Simulation summary

With r2SCAN meta-GGA, we obtain for Mg₃Hg₃S₅Se (P3m1, #156) a hole mass (harmonic mean over directions) of 0.305 m_e. Calculations on Sc₂InAl₃N₆ (Cm, #8) (-1.5% equibiaxial strain in (001)) with PET-OMat-S (machine-learned potential) yield a volume of 10 Å³/atom. Calculations on HfSi2N4 (Imma) with DFT (PBEsol) yield a volume of 10 Å³/atom. With r2SCAN meta-GGA, we obtain for TaW3Mo2 (Amm2) (+4.5% shear strain between [100] and [001]) a mean distance to the nearest neighbour of 2.682 Å, a shortest distance from W to its first shell of neighbours of 2.668 Å and a longest distance from W to its first shell of neighbours of 3.211 Å. In the lab, YAlO3 (GdFeO3 type, Pnma) shows a density of 5.36 g/cm³. With DFT (PBE), we obtain for yttrium orthoaluminate (C2/m, #12) a density of 4.513 g/cm³, a mean distance to the nearest neighbour of 1.981 Å, a lattice constant a of 11.39 Å, a lattice constant b of 3.184 Å, a lattice constant c of 6.869 Å and a β of the conventional cell of 104.5 °. With rev-vdW-DF2, we obtain for WMoSe2Te2 (P3m1) (+1.5% biaxial strain in the (0001) plane) a calculated smallest direct gap of 0.996 eV. Calculations on RbMnTe₂ (I4̄m2, #119) (+1.5% equibiaxial strain in (001)) with PET-OMat-S (machine-learned potential) yield a volume of 36 Å³/atom. With r2SCAN+D4, we obtain for rock-salt bismuth monoselenide a calculated band gap of 0.0 eV. With MACE-MPA-0 (machine-learned potential), we obtain for pyrochlore lutetium pyrogermanate a bulk modulus of 206 GPa. With rVV10, we obtain for W₂MoReS₈ (P3m1, #156) a volume of 19 Å³/atom. Calculations on ZnAl₂ZrN₄ (Pm, #6) (at 9 gigapascals) with DFT (PBEsol) (remark: doubtful) yield a mean electron effective mass of 0.37 m_e. Calculations on magnesium silicon nitride (P3m1, #156) with DFT (PBEsol) yield a volume of 11 Å³/atom. With MACE-MPA-0 (machine-learned potential), we obtain for Cd5ZnS6 (R3) (-3% biaxial strain in the (0001) plane) a volume of 24 Å³/atom. Calculations on CdZnS2 (P3m1) with DFT (PBEsol) (remark: without LO-TO splitting) yield a highest zone-center phonon frequency of 335 cm-1. Calculations on AlBNAs (R3m) with DFT (PBEsol) yield a volume of 12 Å³/atom. Calculations on La₂SSe₂ (P6̄m2, #187) (+1.2% equibiaxial strain in (101̄0)) with DFT (PBE) yield a lowest optical phonon at the zone centre (negative if imaginary) of -57.25 cm⁻¹. With DFT (PBEsol), we obtain for Fe3CoPd3 (I4mm) a net magnetic moment of 1.6 μB/atom. With r2SCAN meta-GGA, we obtain for In₄PN₃ (P4̄3m, #215) a volume of 18 Å³/atom. When unstrained Ga0.5In0.5Sb (alloy, F-43m) is measured, the band gap is 0.43 eV. Calculations on CuPt-ordered InGaSb₂ (R3m, #160) (-1% equibiaxial strain in (0001)) with DFT-LDA yield a calculated band gap of 0.0 eV. Calculations on Mg₂ZnO₃ (P6̄m2, #187) (+1% equibiaxial strain in (0001)) with DFT-LDA yield a mean electron effective mass of 0.28 m_e. Calculations on Eu₂ZnAl₃ (R3̄m, #166) with WC (remark: doubtful) yield a density of states within about 0.2 eV of the Fermi level of 0.581 states/eV per atom and a spin polarisation near the Fermi level of 26.99 %. With SevenNet-0 (machine-learned potential), we obtain for MnFePt (P3m1, #156) (remark: not the ground state) a formation energy of 0.0 eV/atom. Calculations on Ge₃Sn (P2₁/m, #11) (-0.8% equibiaxial strain in (001)) with r2SCAN meta-GGA yield a longest distance from Sn to its first shell of neighbours of 2.718 Å and a strain normal to the (001) plane of 0.422 %. Measurements on Sb (Fm-3m) find a volume of 24.49 Å³/atom (diffraction). Calculations on fcc antimony (Fm3̄m, #225) with DFT (PBE) yield a volume of 28 Å³/atom. With DFT (PBEsol), we obtain for CsLaTi₂S₆ (P6̄m2, #187) (at 4.5 gigapascals) a change in volume of -6.400 %. Calculations on W₃FeB₈ (P3m1, #156) with r2SCAN meta-GGA yield a net magnetic moment of 0.1 μB/atom. With GW (G0W0@PBEsol), we obtain for PZT 50/50 (P4mm, #99) a calculated smallest direct gap of 3.667 eV. Calculations on ZrSi₅C₆ (P3m1, #156) with PET-OMat-S (machine-learned potential) (remark: without LO-TO splitting) yield a highest zone-center phonon frequency of 880 cm-1. Measurements on NiAs2 (Pnnm) find a volume of 16.29 Å³/atom (diffraction). With PET-MAD-S 1.6 (machine-learned potential), we obtain for rammelsbergite (nickel diarsenide) (Pnnm, #58) a volume of 16 Å³/atom. With DFT (PBEsol), we obtain for BAlNP (P3m1, #156) a volume of 11 Å³/atom. With DFT-LDA, we obtain for LaYGeI2 (R3m) (+1% biaxial strain in the (0001) plane) a calculated smallest direct gap of 0.421 eV. When AlN (2H, P63mc) is measured, the band gap is 6.2 eV (direct). Calculations on aluminum nitride (P6̄m2, #187) with GW (G0W0@PBE) yield a calculated band gap of 2.8 eV.